At the DFT-PBEsol level, cubic NaRa2O6Br (Fm-3m, #225) (-1% biaxial strain parallel to (001)) shows an energy relative to the unstrained cell of 1.389 meV/atom and a mean in-plane stress, positive in tension of -1.583 GPa. At the r²SCAN-L level, B<sub>4</sub>Hf<sub>3</sub> (#71) shows a formation energy of -0.85 eV/atom. At the r²SCAN+SOC level, Pd<sub>2</sub>SnY (#225) shows a density of states within about 0.2 eV of the Fermi level of 0.477 states/eV per atom and a mean Fermi velocity of 5.374 10⁵ m/s. At the DFT-PBEsol level, ordered Rb<sub>2</sub>Te<sub>0.5</sub>Se<sub>0.5</sub>S<sub>2</sub> (#8) (remark: doubtful: two programs disagree under PBEsol) shows a hole mass (harmonic mean over directions) of 1.584 m_e. According to DFT-PBEsol, ZnC4H4SeS3 (P1) (at 2 GPa) has a longest distance from Zn to its first shell of neighbours of 2.402 Å and a change in volume of -9.291 %. At the rigid-ion Morse (force field) level, rhombohedral barium titanium oxide ((10-10) in-plane biaxial strain of +3%) (remark: doubtful) shows a volume of 13.3 Å³/atom. As measured, unstrained BaTiO3 (R3m) has a volume of 12.84 Å³/atom (diffraction). At the hybrid DFT (HSE06) level, AlNO<sub>4</sub> (#4) shows a mean distance from the N site to its 4 nearest neighbours of 1.349 Å. According to evGW0@r²SCAN, antimony tribromide (SbBr<sub>3</sub>) (#2) has a calculated band gap of 3.40 eV. According to DFT (r2SCAN), AlY<sub>2</sub>Zn (#71) has a lattice constant a of 5.074 Å, a lattice constant b of 5.077 Å, a lattice constant c of 7.188 Å, a density of 4.845 g/cm³, a mean distance to the nearest neighbour of 3.109 Å and a mean distance from Al to its 8 nearest neighbours of 3.110 Å. According to DFT (LDA), Cd3Sn (Pm-3m) (remark: doubtful) has a density of states within about 0.2 eV of the Fermi level of 0.440 states/eV per atom and a mean Fermi velocity of 11.91 10⁵ m/s. At the r²SCAN+rVV10+SOC level, Ga<sub>2</sub>SiSnSr<sub>3</sub> (#44) shows a density of states within about 0.2 eV of the Fermi level of 0.277 states/eV per atom. According to DFT-PBEsol, CO<sub>8</sub>Ti<sub>3</sub> (#1) has a hole mass (harmonic mean over directions) of 3.284 m_e. At the hybrid DFT (HSE06) level, ordered Ba<sub>0.75</sub>Ca<sub>0.25</sub>Te (#65) ((001) in-plane biaxial strain of -1%) shows a calculated band gap of 2.21 eV. According to hybrid DFT (HSE06), KZnAuSe2 (Cmme) has an electron effective mass of 0.33 m_e. At the PET-MAD-S 1.6 (machine-learned potential) level, ordered In<sub>0.8</sub>Ga<sub>0.2</sub>P<sub>0.8</sub>Sb<sub>0.2</sub> (#44) (remark: without LO-TO splitting) shows a highest zone-center phonon of 337 cm-1. At the DFT (r2SCAN) level, ordered Sr<sub>0.5</sub>Ca<sub>0.5</sub>O<sub>2</sub> (#12) shows a static dielectric constant of 11.4.